DFT results

Within PBEsol, Cd3ZnTe4 in Cm is found to have a cell volume per atom of 32.3 A^3/atom.

As measured, CaAl2Ge2 (P-3m1) has a volume of 21.68 Å³/atom (293 K, diffraction). CaAl2Ge2 in P-3m1 was studied in PBE, where its cell volume per atom equals 22.1 A^3/atom.

IrPt$_{3}$ in Pm-3m was studied in PET-OMAD-S (machine-learned potential), where its cell volume per atom equals 14.8 A^3/atom.

Experimentally, Al4CO4 (Cmc21) has a volume of 12.46 Å³/atom (diffraction). Al$_{4}$CO$_{4}$ (aluminum tetraoxycarbide) in Cmc2$_{1}$ was studied in PBEsol, where its cell volume per atom equals 12.5 A^3/atom.